## HgSe4Zn3 (P-43m, No. 215), fixed HgZn3S4 cell
PBEsol results
calculated Eg: 1.1 eV

## BaMgCu2V2O8 (P-3)
r2SCAN+D3(BJ)-ATM results
calculated Eg: 2.0 eV

## Cs2S (Fm-3m)
revM11 results
calculated Eg: 6.1 eV

## SSe2 (C2, No. 5), -1.2% isotropic strain within the (010) plane
rev-vdW-DF2 results
calculated Eg: 1.1 eV

## AlCd3O6Sc (R3m, No. 160), external pressure of 12 GPa
evGW@r2SCAN results
calculated Eg: 2.5 eV

## RbAgAlF6 (C2)
PBEsol results
calculated Eg: 0.0 eV

## MgTe4Zn3 (P-43m, No. 215)
HISS results
calculated Eg: 2.7 eV
experimental value: MgTe4Zn3 (alloy, F-43m): band gap = 2.4 eV (UV-vis-NIR transmittance)

## Fe4HfRu (F-43m, No. 216)
TPSS results
calculated Eg: 0.0 eV